Simulation summary

Formula  Symmetry  Case  Theory  Remark  Result  measured
BeCdGe2As4  I-4  -1% uniaxial strain along [001]  DSH+SOC  -  theoretical E$_g$ (direct) 1.090 eV  -
KBiZr$_2$O$_6$  P4mm, tetragonal  -  LDA  doubtful: it includes the strain energy of another functional's geometry  heat of formation -2.92 eV atom⁻¹  -
BaMgSO  Cmcm, orthorhombic  -  EV93  -  CBM effective mass 0.53 mₑ  -
MgGeSe$_2$  P-3m1, trigonal  -  r2SCAN  -  CBM effective mass 0.17 mₑ  -
Li$_2$ZnSnSeTe$_3$  Cm, monoclinic  -  optB88-vdW  -  hole eff. mass (directional harmonic avg.) 0.492 mₑ  -
GePb2SiC3Sn  P1  -  HSEsol  -  CBM effective mass 0.14 mₑ  -
cinnabar mercuric telluride  -  -  r2SCAN  -  volume 32.8 Å3/atom  HgTe (F-43m): volume 34.01 Å³/atom (diffraction)
HfZrO$_4$ (HZO)  I-4m2, tetragonal  (001) plane strained biaxially by -0.75%  r2SCAN  -  lowest zone-center optical phonon frequency (negative if imaginary) 129.7 cm⁻¹; mean κ$_{lat}$ (T = 300 K) 13.44 W/m-K; κ$_{lat}$ ⊥ c at 300 K 16.75 W/m-K; c-axis lattice thermal conductivity at 300 K 6.825 W/m-K; lattice thermal conductivity (κ$_{xx}$ + κ$_{yy}$ + κ$_{zz}$)/3 at 300 K with one isotope per element 13.53 W/m-K  -
BaLa$_2$Cd  P4mm, tetragonal  -  r2SCAN  -  DOS within ~0.2 eV of E$_F$ 1.338 states/eV per atom; polarization-averaged intraband plasma energy 3.187 eV; ω$_p$ (basal plane) 3.438 eV; intraband plasma energy for polarisation parallel to the c axis 2.613 eV; mean ρ$_0$ × λ over crystal directions 16.58 10⁻¹⁶ Ω m²; resistivity–mean free path product in the basal plane 14.12 10⁻¹⁶ Ω m²  -
BaSI  Immm, orthorhombic  -  rVV10  -  hole eff. mass (directional harmonic avg.) 2.895 mₑ  -
TiAl3-type NbGa$_3$  -  +1.6% strain along the [001] axis, no transverse cell relaxation  HSE06  -  lowest zone-center optical phonon frequency (negative if imaginary) 87.86 cm⁻¹  -
In$_3$Al$_2$PSb$_4$  R3m, rhombohedral  (0001) plane strained biaxially by +1%  PBEsol  without LO-TO splitting  highest-frequency Γ mode without LO–TO splitting 408 cm⁻¹  -
Cu$_2$AgZn  P4mm, tetragonal  -  PET-MAD-S 1.6 (machine-learned potential)  -  C44 67.63 GPa; Poisson's ratio (Hill) 0.362; longitudinal sound speed in the polycrystalline material 4.065 km/s; transverse sound velocity v$_t$ of the polycrystalline aggregate 1.889 km/s; Θ$_D$ (elastic) 266.2 K  -
PdPtNiSi3  R3m  -  PET-OMat-S (machine-learned potential)  -  lowest zone-center optical phonon frequency (negative if imaginary) 77.69 cm⁻¹  -
Cu$_{10}$SnGe  C2/m, monoclinic  -  PET-OMat-S (machine-learned potential)  -  volume 13.0 Å3/atom  -
Zn$_3$In  I4/mmm, tetragonal  in the unit cell of Pd$_3$In  r2SCAN  -  lowest zone-center optical phonon frequency (negative if imaginary) 50.58 cm⁻¹  -
In$_3$PS$_3$  Cm, monoclinic  in the unit cell of In$_3$AsS$_3$  r2SCAN  -  lowest zone-center optical phonon frequency (negative if imaginary) 44.26 cm⁻¹  -
LaBrClI  Pm  +2.25% shear strain between [100] and [010]  SevenNet-l3i5 (machine-learned potential)  without LO-TO splitting  highest-frequency Γ mode without LO–TO splitting 195 cm⁻¹  -
GaAl$_4$N$_2$P$_3$  I-4m2, tetragonal  -  WC  -  theoretical band gap E$_g$ 0.00 eV  -
Ga$_2$AlN$_2$As  P3m1, trigonal  -  LDA  -  heat of formation -0.59 eV atom⁻¹  -
LaIrSiN  P4/nmm, tetragonal  -  MACE-MPA-0 (machine-learned potential)  -  C44 61.47 GPa; Poisson's ratio (Hill) 0.295; longitudinal sound speed in the polycrystalline material 4.862 km/s; transverse sound velocity v$_t$ of the polycrystalline aggregate 2.622 km/s; Θ$_D$ (elastic) 340.5 K  -
ZrRhAuZn  I-4m2  -  PBEsol  -  heat of formation -0.58 eV atom⁻¹  -
Sr$_5$BaO$_6$  C2/m, monoclinic  -  PBEsol  -  Θ$_D$ (elastic) 405.8 K  -
CaZrSb  P4/nmm, tetragonal  -  PET-OMAD-S (machine-learned potential)  -  C44 29.57 GPa; Poisson's ratio (Hill) 0.289; longitudinal sound speed in the polycrystalline material 4.180 km/s; transverse sound velocity v$_t$ of the polycrystalline aggregate 2.278 km/s; Θ$_D$ (elastic) 256.3 K  -